trigonal ZnMgO<sub>2</sub> in P3m1, trigonal; HSE06@PBE; computed band gap 3.5 eV; vs lab value: ZnMgO2 (alloy, P63mc): band gap = 4.5 eV (film)
B20-type MnGe, +1.5% biaxial (001) strain at constant perpendicular cell length; DFT (PBEsol); computed band gap 0.0 eV; vs lab value: unstrained MnGe (P213): band gap = 0 eV (a metal, no gap)